## ordered In0.5Ga0.5As0.5P0.5 (P-4m2), 2:2 superlattice
PBEsol results
average volume per atom: 24 A^3/atom

## Cu2ScGaO4 (P-3m1), 1:1 superlattice
PBEsol results
remark: doubtful
reciprocal of the direction-averaged inverse hole effective mass: 1.044 m_e

## ordered W0.5Mo0.5SeS (P3m1), 4:4 superlattice
optB86b-vdW results
calculated bandgap energy: 0.6 eV
expt.: W0.5Mo0.5SeS (alloy, P63/mmc): optical gap = 1.74 eV (nanostructure, UV-Vis absorbance)

## Si3H, free-standing 2D crystal, 180°-twisted bilayer, H-on-H stacking
rev-vdW-DF2 results
interlayer binding energy E_b of the two sheets: 0.054 J/m^2